Computed values

With r2SCAN, we obtain for Cd5SSeTe3 in Cm (+4.5% biaxial strain in the (001) plane) a cell volume per atom of 32 Å³/atom.

With PBEsol+D3, we obtain for hexagonal ZnTe in P6_3mc, No. 186 a cell volume per atom of 28 Å³/atom. Experimentally, it has a volume of 27.59 Å³/atom (diffraction).

With r2SCAN+D3(BJ)-ATM, we obtain for Nb11Ta in Cmmm, No. 65 (at 9 GPa) a cell volume per atom of 17 Å³/atom.

With HSE12s, we obtain for SrCu4Sn2 in I4/mcm, No. 140 (+1.2% biaxial strain in the (001) plane) a cell volume per atom of 19 Å³/atom.

Calculations on TaMo3 in Immm, No. 71 with r2SCAN yield a cell volume per atom of 16 Å³/atom.

With r2SCAN, we obtain for Hf in Fm-3m, No. 225 a cell volume per atom of 22 Å³/atom. Experimentally, Hf (P63/mmc) has a volume of 22.35 Å³/atom (diffraction).

With HSE06, we obtain for stannite-type Cu2ZnSiS4 (-1.6% biaxial strain in the (110) plane) a cell volume per atom of 18 Å³/atom. In experiments on unstrained Cu2ZnSiS4 (Pmn21), the volume is 18.26 Å³/atom (296 K, diffraction).

Calculations on open-framework Si (Si24) with MS0 yield a cell volume per atom of 22 Å³/atom. In experiments on Si (Fd-3m), the volume is 20.02 Å³/atom (diffraction).